Calculated properties

formula  space group  case  functional  remark  result  experiment
orthorhombic tridymite (SiO₂)  C222₁  -  HSE06@PBE  -  computed lowest direct band-gap energy E_dir 7.387 eV  SiO2 (P42/mnm): optical gap 8.75 eV (single crystal, 290 K, optical absorption threshold)
In2GaN3  P3m1  Al substituting for Ga (site 1 of 2), 1 in 6  PBE  doubtful  substitutional energy -1.63 eV  -